Computed values

## LaVGe3 (P6_3/mmc), compare: elements
RPBE results
volume V from the Hammer–Hansen–Nørskov functional (RPBE): 20.11 Å³ per atom
formation energy computed using the RPBE functional: -0.537 eV atom⁻¹
maximum local magnetic moment (RPBE): 0.76 μB

## Heusler CuAuZn2 (Fm-3m), compare: structure
RPBE results
volume V from the Hammer–Hansen–Nørskov functional (RPBE): 15.22 Å³ per atom
formation energy computed using the RPBE functional: -0.146 eV atom⁻¹
experiment: volume 14.38 Å³/atom (diffraction)

## MgPtSi (Pnma), compare: mixture
RPBE results
volume V from the Hammer–Hansen–Nørskov functional (RPBE): 16.71 Å³ per atom
formation energy computed using the RPBE functional: -0.708 eV atom⁻¹

## Bi5Ir2O12 (C2/m), compare: mixture
RPBE results
volume V from the Hammer–Hansen–Nørskov functional (RPBE): 15.33 Å³ per atom
formation energy computed using the RPBE functional: -0.897 eV atom⁻¹
maximum local magnetic moment (RPBE): 0.00 μB

## half-Heusler CaAuBi, compare: mixture
RPBE results
volume V from the Hammer–Hansen–Nørskov functional (RPBE): 29.31 Å³ per atom
formation energy computed using the RPBE functional: -0.714 eV atom⁻¹
experiment: volume 26.80 Å³/atom (diffraction)

## B2 AuZn (Pm-3m), compare: structure
RPBE results
volume V from the Hammer–Hansen–Nørskov functional (RPBE): 16.70 Å³ per atom
formation energy computed using the RPBE functional: -0.211 eV atom⁻¹
experiment: volume 15.48 Å³/atom (diffraction), formation enthalpy -46.1 kJ/mol (298 K)

## B1 ZrN, compare: structure
RPBE results
volume V from the Hammer–Hansen–Nørskov functional (RPBE): 12.31 Å³ per atom
formation energy computed using the RPBE functional: -1.546 eV atom⁻¹
experiment: volume 11.99 Å³/atom (diffraction), formation enthalpy -364.91 kJ/mol (298 K)

## LaSn2 (Cmmm), compare: mixture
RPBE results
volume V from the Hammer–Hansen–Nørskov functional (RPBE): 30.28 Å³ per atom
formation energy computed using the RPBE functional: -0.630 eV atom⁻¹

## DyPdTl (P-62m), compare: elements
RPBE results
remark: 4f levels left out
volume V from the Hammer–Hansen–Nørskov functional (RPBE): 23.32 Å³ per atom
formation energy computed using the RPBE functional: -0.609 eV atom⁻¹
experiment: volume 21.39 Å³/atom (diffraction)

## HfCuSi2 (P4/nmm), compare: mixture
RPBE results
volume V from the Hammer–Hansen–Nørskov functional (RPBE): 15.64 Å³ per atom
formation energy computed using the RPBE functional: -0.438 eV atom⁻¹

## Hf5TaN6 (C2/m), compare: mixture
RPBE results
volume V from the Hammer–Hansen–Nørskov functional (RPBE): 11.78 Å³ per atom
formation energy computed using the RPBE functional: -1.335 eV atom⁻¹

## Ti2AsTe2 (R-3m), compare: mixture
RPBE results
volume V from the Hammer–Hansen–Nørskov functional (RPBE): 29.78 Å³ per atom
formation energy computed using the RPBE functional: -0.772 eV atom⁻¹

## Ti2NbGe2 (P4/mbm), compare: mixture
RPBE results
volume V from the Hammer–Hansen–Nørskov functional (RPBE): 16.72 Å³ per atom
formation energy computed using the RPBE functional: -0.590 eV atom⁻¹

## Y2Ni5Si3 (Ibam), compare: elements
RPBE results
volume V from the Hammer–Hansen–Nørskov functional (RPBE): 15.30 Å³ per atom
formation energy computed using the RPBE functional: -0.694 eV atom⁻¹
maximum local magnetic moment (RPBE): 0.00 μB

## Cu2Ta4O11 (C2/c), compare: mixture
RPBE results
volume V from the Hammer–Hansen–Nørskov functional (RPBE): 12.88 Å³ per atom
formation energy computed using the RPBE functional: -2.213 eV atom⁻¹

## ScTi15N8 (Imm2), compare: mixture
RPBE results
volume V from the Hammer–Hansen–Nørskov functional (RPBE): 12.84 Å³ per atom
formation energy computed using the RPBE functional: -1.170 eV atom⁻¹

## Pa4Al3 (P6/mmm), compare: mixture
RPBE results
volume V from the Hammer–Hansen–Nørskov functional (RPBE): 22.56 Å³ per atom
formation energy computed using the RPBE functional: -0.205 eV atom⁻¹

## Sr2Mg12Pt7 (P-6), compare: mixture
RPBE results
volume V from the Hammer–Hansen–Nørskov functional (RPBE): 21.15 Å³ per atom
formation energy computed using the RPBE functional: -0.714 eV atom⁻¹